Computed values

| formula | space group | system | functional | remark | result | observed |
|---|---|---|---|---|---|---|
| Se2W | - | 2D sheet | GGA-PBEsol | - | lowest optical-branch frequency at the BZ center (negative for an imaginary mode) 160.3 1/cm | - |
| GaIn2N3 | P-3m1 | lattice fixed to that of AlIn2N3 | GGA-PBE | - | G_VRH 104.7 GPa; Young's modulus (Voigt–Reuss–Hill average) 268.6 GPa; elastic stiffness coefficient c11 349.7 GPa; elastic stiffness coefficient c12 156.3 GPa; elastic stiffness coefficient c13 108.5 GPa | - |
| Al2As3Bi2In3 | R3m | - | GGA-PBE | - | volume 31.0 A^3/atom | - |
| PbZnTe2 | P-4m2 | - | PET-MAD-S 1.6 (machine-learned potential) | - | volume 37.1 A^3/atom | - |
| Ti4CN3 | Pm-3m | at 7.5 GPa | GGA-PBEsol | - | lattice parameter a 4.191 Å; crystal density 5.540 g/cm3; average nearest-neighbor distance 2.095 Å | - |
| B3InN4 | Pmm2 | - | vdW-DF-cx | - | density of states within about 0.2 eV of the Fermi energy 0.123 states/eV per atom | - |
| petedunnite (CaO6Si2Zn) | C2/c | [100], [010] shear strain component = +0.75% | GGA-PBEsol | - | electron effective mass m* 0.40 m_0 | - |
| H4MnO2BrCl | Cm | - | PBE+U | - | electron effective mass m* 0.39 m_0 | - |
| bcc Nb | - | - | rev-vdW-DF2 | - | density of states within about 0.2 eV of the Fermi energy 1.518 states/eV per atom; Fermi velocity averaged over the Fermi surface 5.643 10⁵ m/s; G_VRH 25.75 GPa; Young's modulus (Voigt–Reuss–Hill average) 73.69 GPa; elastic stiffness coefficient c11 254.7 GPa; elastic stiffness coefficient c12 138.1 GPa | shear modulus = 37.2 GPa (293 K, isotropic aggregate), Young's modulus = 100 GPa (bcc), C11 = 245 GPa (bcc), C12 = 134 GPa (single crystal, 300 K) |
| LaO3Y | P3m1 | - | GGA-PBE | - | volume 15.3 A^3/atom | - |
| Cu10ScSr | P6/mmm | - | SevenNet-0 (machine-learned potential) | - | lowest optical-branch frequency at the BZ center (negative for an imaginary mode) 50.84 1/cm | - |
| GeO6Si2 | C222 | uniaxial [100] strain of +1% | GGA-PBE | doubtful | harmonic mean of the directional hole effective masses 2.779 m_0 | - |
| In4P3As | Amm2 | - | HSE | - | computed energy gap 0.87 eV | - |
| Br2Cl3Na5 | Immm | - | GGA-PBE | - | computed Eg^dir 4.378 eV | - |
| NbO6Sr2Zr | P4/mmm | - | GGA-PBEsol | - | volume 13.5 A^3/atom | - |
| SnHfS2Se2 | P3m1 | on the lattice of SnPtS2Se2 | DFT-LDA | - | computed energy gap 0.15 eV | - |
| B1 BaS | - | - | GGA-PBE | - | volume 34.1 A^3/atom | volume = 32.58 Å³/atom (diffraction) |
| Cs2I6PbSn | P4/m | 4 GPa | SevenNet-l3i5 (machine-learned potential) | - | volume 41.5 A^3/atom | - |
| Co3Ni3Pt2 | P4mm | - | DFT-LDA | doubtful | density of states within about 0.2 eV of the Fermi energy 1.144 states/eV per atom; spin polarisation near the Fermi level -52.12 % | - |
| GeRu4Si3 | R3 | - | rSCAN | doubtful: the gap is so narrow that the bands may be inverted | harmonic mean of the directional hole effective masses 1.411 m_0 | - |
| HfLa2O6Pb | R-3 | - | SevenNet-l3i5 (machine-learned potential) | - | lowest optical-branch frequency at the BZ center (negative for an imaginary mode) 68.07 1/cm | - |
| Ge2SSe3Sn2 | Pm | -3% (001) biaxial strain, out-of-plane dimension fixed | vdW-DF-cx | doubtful: the gap is so narrow that the bands may be crossed or inverted | computed Eg^dir 0.558 eV | - |
| MoS2Se2W | - | 2D sheet | PW91 | - | electron effective mass m* 0.44 m_0 | - |
| GeMoO6Sr | P312 | - | PET-MAD-S 1.6 (machine-learned potential) | - | elastic stiffness coefficient c44 39.05 GPa; Poisson's ratio νH in the Hill approximation 0.323; aggregate compressional wave velocity VP 5.878 km s⁻¹; vt (polycrystal) 3.003 km s⁻¹; θD^el 422.7 K | - |